Compound, Space group, Case, Theory, Remark, Atomic volume [A^3/atom], lab value
orthorhombic RaAu₂Br₆, "Immm, no. 71", -, HSE, doubtful: it relaxed to a cell whose proportions differ from the given one's by over 8%, 33.8, -
hexagonal WZrC₂, "P-6, no. 174", -, r²SCAN+SOC, -, 12.2, -
cubic Ti₂MoPt, "Fm-3m, no. 225", -, EAM (force field), -, 16.6, -
orthorhombic Mn₅As, "Cmmm, no. 65", -, MACE-MPA-0 (machine-learned potential), -, 11.5, -
solid hydrogen peroxide (HO), -, "(110) biaxial strain, ε = +2.4%", PET-OMat-S+D3(BJ) (machine-learned potential), -, 8.1, unstrained HO (P41212): volume 8.24 Å³/atom (diffraction)
Ag2Cu2Al5In3, Fmm2, -, r²SCAN, -, 19.0, -
LaF2Cl, R-3m, -, CHGNet 0.3.0+D3(BJ) (machine-learned potential), -, 18.6, -
Sc4HfZrCo6, I4/mmm, -, GGA-PBEsol, -, 14.9, -
trigonal MgTlBiCl₆, "P312, no. 149", -, HSE, -, 32.1, -
cubic HfAuGa, "F-43m, no. 216", -, GGA-PBEsol, -, 19.8, -
tetragonal Pd₂NiGa, "P4/mmm, no. 123", -, r²SCAN, -, 13.5, -
tetragonal Ba₃GaO₅, "I4/mcm, no. 140", -, GGA-PBEsol, -, 16.7, -
rhombohedral TaInO₂, "R-3m, no. 166", -, vdW-DF-C09, -, 14.5, -
rhombohedral Pb₃Ge₁₁, "R3m, no. 160", -, r²SCAN, -, 26.6, -
tetragonal HfZrAg₂Cu₂Al₂, "P-4m2, no. 115", -, r²SCAN, -, 16.4, -
SnO2, Pnma, -, rigid-ion Morse (force field), -, 11.7, SnO2 (P42/mnm): volume 11.92 Å³/atom (diffraction)